Simulation summary

1. NNiPtSr2 (P4/mmm, #123): r2SCAN meta-GGA volume 20.0 Å³/atom
2. F4FeRb (Pbcm, #57): r2SCAN+U volume 15.3 Å³/atom; vs experiment: volume = 15.30 Å³/atom (diffraction)
3. AgAl2Ca (R-3m, #166): r2SCAN meta-GGA volume 20.1 Å³/atom
4. InNb3Sn (P21/m, #11): r2SCAN meta-GGA volume 19.4 Å³/atom
5. C28H30MnN6O8S2 (P-1, #2): r2SCAN+rVV10 volume 10.1 Å³/atom
6. AgGa12Mg3 (P4/mmm, #123): r2SCAN meta-GGA volume 17.8 Å³/atom
7. Zr3MnAl3Ge2 (P-62m): r2SCAN meta-GGA volume 17.2 Å³/atom
8. Ca4AsS2Cl (I4/mmm): r2SCAN meta-GGA volume 24.4 Å³/atom